First-principles data

monoclinic Tl₂Ce₂PaS₆ (#12) was studied in r2SCAN+rVV10, where its volume equals 30.0 Å³/atom.
tetragonal Ba₂CoZn₄ (#139) was studied in r²SCAN, where its volume equals 27.3 Å³/atom.
NiPt2Cu (I4/mmm) was studied in r²SCAN, where its volume equals 13.3 Å³/atom.
Within r2SCAN+rVV10, tetragonal CoRuS₂ (#115) is found to have a volume of 16.8 Å³/atom.
Within r²SCAN, Tm5As2O10Cl (C2/m) is found to have a volume of 13.7 Å³/atom.
Within r2SCAN+rVV10, AgReCl6 (C2/m) is found to have a volume of 24.3 Å³/atom.
Within r²SCAN, orthorhombic Ti₁₁CuP₈ (#55) is found to have a volume of 14.9 Å³/atom.
tetragonal Hf₂TiNi₉ (#123) was studied in r²SCAN, where its volume equals 12.2 Å³/atom.
Within r²SCAN, monoclinic La₈IrAg₂ (#12) is found to have a volume of 31.0 Å³/atom.
Within r²SCAN, ZrTi2NiPd3As4 (Pm) is found to have a volume of 16.7 Å³/atom.
Within r²SCAN, tetragonal La₃Ta₂O₂N₅ (#139) is found to have a volume of 14.2 Å³/atom.
Mg10AuBi4 (I4/m) was studied in r2SCAN+rVV10, where its volume equals 26.7 Å³/atom.
Zn3Mn3(AsO4)4 (P21/c) was studied in r2SCAN+U, where its volume equals 12.8 Å³/atom.
orthorhombic K₂ZrTiO₅ (#36) was studied in r²SCAN, where its volume equals 15.3 Å³/atom.
orthorhombic C₆H₅ClIN (#19) was studied in r2SCAN+rVV10, where its volume equals 12.9 Å³/atom. Experiment gives C6H5ClIN (P212121) a volume of 13.17 Å³/atom (90 K, diffraction).
hexagonal Ce(HSO₄)₃ (#173) was studied in r2SCAN+U, where its volume equals 11.9 Å³/atom.
Sc5Se4S (Immm) was studied in r²SCAN, where its volume equals 19.8 Å³/atom.
Within r²SCAN, tetragonal Y₅ScMg₄ (#123) is found to have a volume of 28.1 Å³/atom.
Within r²SCAN, monoclinic CeNbO₄I (#12) is found to have a volume of 19.5 Å³/atom.
orthorhombic PbBiO₂Br (lead bismuth oxybromide) (#63) was studied in r²SCAN, where its volume equals 20.9 Å³/atom.
Within r²SCAN, monoclinic InSn₂ (#12) is found to have a volume of 26.9 Å³/atom.
triclinic MnAu₂F₈ (#2) was studied in r2SCAN+U+rVV10, where its volume equals 14.0 Å³/atom.
tetragonal RhPt₆Zn (#123) was studied in r²SCAN, where its volume equals 14.9 Å³/atom.
Rb2FePu3O12 (C2/m) was studied in r2SCAN+U, where its volume equals 17.2 Å³/atom.